DFT results

A sheet of VZrSe4 was studied in r2SCAN, where its net spin moment equals 0.2 μ_B/atom.
Ni3GeO4 (space group Cm) was studied in r2SCAN+rVV10, where its net spin moment equals 0.5 μ_B/atom.
L12 PtFe₃ was studied in PBEsol, where its net spin moment equals 2.0 μ_B/atom. Experimentally, it has a saturation moment per atom of 2.15 μB.
Ni₂Y₂Lu (space group Pnnm) was studied in PBE, where its net spin moment equals 0.0 μ_B/atom.